HISS+SOC predicts that trigonal MgZn₃S₃Te (space group P3m1) has a computed band-gap energy of 1.1 eV. HSE06 predicts that monoclinic AgAl₂Se₃I (space group Cm) has a computed band-gap energy of 2.4 eV. LDA predicts that monoclinic AlGa₃P₂Sb₂ (space group C2) (-1% biaxial strain in the (100) plane) has a computed band-gap energy of 0.9 eV. r2SCAN predicts that rhombohedral sodium gold telluride Na₃AuTe₂ (space group R3̄c) has a computed band-gap energy of 2.4 eV. evGW0@r2SCAN gives rock-salt magnesium selenide (space group Fm3̄m) a computed band-gap energy of 3.3 eV. Experiment gives MgSe (zinc blende, F-43m) a band gap of 4.05 eV (300 K). WC predicts that hexagonal LiO (space group P63/mmc) (-1% uniaxial strain along [11-20]) has a computed band-gap energy of 2.0 eV. In the lab, unstrained LiO (P63/mmc) shows an optical gap of 3.0 eV (powder, 295 K, UV/Vis diffuse reflectance). HSE06 predicts that trigonal MoSi₂C₃ (space group P3m1) has a computed band-gap energy of 0.0 eV. optB86b-vdW predicts that rhombohedral Ca-Pt-Zn compound Ca₂Pt₃Zn (space group R3̄m) has a computed band-gap energy of 0.0 eV. optB88-vdW predicts that Ca3ZnAl3Ga2 (space group P-62m) has a computed band-gap energy of 0.0 eV. DD-RSH-CAM predicts that trigonal AgTlGeF₆ (space group P312) has a computed band-gap energy of 7.8 eV. WC gives hexagonal magnesium lanthanum copper phosphide Mg₂LaCuP₃ (space group P6₃/mmc) a computed band-gap energy of 0.0 eV. GLLB-SC predicts that tetragonal beryllium oxide (space group P4₂/mnm) has a computed band-gap energy of 10.9 eV. Measurements on BeO (P63mc) find a band gap of 10.6 eV. HISS gives cubic nickel digermanide (space group Fm3̄m) a computed band-gap energy of 0.0 eV. LAK gives hexagonal iron germanide (space group P6/mmm) (-3% biaxial strain in the (10-10) plane) a computed band-gap energy of 0.0 eV. Experimentally, unstrained FeGe (hexagonal kagome (CoSn type), P6/mmm) has a band gap of 0 eV (metallic, no gap). HSE06 gives Hf2TiN2 (space group R-3m) (on the lattice of Hf2ZrN2) a computed band-gap energy of 0.0 eV. PBEsol gives monoclinic Ba₄Se₂BrCl₃ (space group Cm) a computed band-gap energy of 3.2 eV. M06-HF predicts that rhombohedral Al₂PAs (space group R3m) (on the lattice of Ga2PAs) has a computed band-gap energy of 6.0 eV. PBEsol predicts that orthorhombic AgGaSTe (space group I2₁2₁2₁) has a computed band-gap energy of 0.5 eV. DSH predicts that hexagonal LaHAt₂ (space group P6₃/mmc) has a computed band-gap energy of 4.2 eV. PBEsol+DMFT gives hexagonal iron nickel phosphide FeNiP (space group P6̄2m) (+3.6% shear strain between [11-20] and [0001]) a computed band-gap energy of 0.0 eV. r2SCAN gives K2NaLiZn2O4 (space group Cm) a computed band-gap energy of 2.2 eV. evGW0@r2SCAN gives rhombohedral cesium lead bromide (space group R3̄c) (-1.5% biaxial strain in the (0001) plane) a computed band-gap energy of 3.3 eV. HSE06 gives tetragonal yttrium gallium aluminum nitride YGa₂AlN₄ (space group I4̄) (on the lattice of ScGa2AlN4) a computed band-gap energy of 3.6 eV. HSE06 predicts that titanite-type CaGe₂O₅ (space group C2/c) (-2% uniaxial strain along [010]) has a computed band-gap energy of 4.7 eV. r2SCAN+SOC gives rhombohedral sodium gallium indium chloride NaGaIn₂Cl₆ (space group R3̄) a computed band-gap energy of 2.6 eV. HSE06 predicts that trigonal yttrium indium gallium nitride Y₂In₃Ga₃N₈ (space group P3m1) (on the lattice of Sc2In3Ga3N8) has a computed band-gap energy of 1.8 eV. GW (G0W0@HSE06) gives monoclinic gallium bismuth telluride GaBiTe₂ (space group C2/m) a computed band-gap energy of 0.4 eV. HSE06 gives trigonal scandium indium gallium nitride ScIn₃Ga₂N₆ (space group P3m1) a computed band-gap energy of 1.8 eV. HSE06 gives Ta5TiN6 (space group Imm2) a computed band-gap energy of 0.0 eV. LDA predicts that ScRhS (space group F-43m) has a computed band-gap energy of 0.0 eV. DD-r2SCANH+SOC predicts that monoclinic sodium potassium iodide NaK₂I₃ (space group C2/m) has a computed band-gap energy of 6.1 eV. PBEsol predicts that monoclinic lead cadmium tin selenide PbCdSn₂Se₄ (space group P2/m) (+1.5% uniaxial strain along [100], other dimensions held) has a computed band-gap energy of 0.0 eV.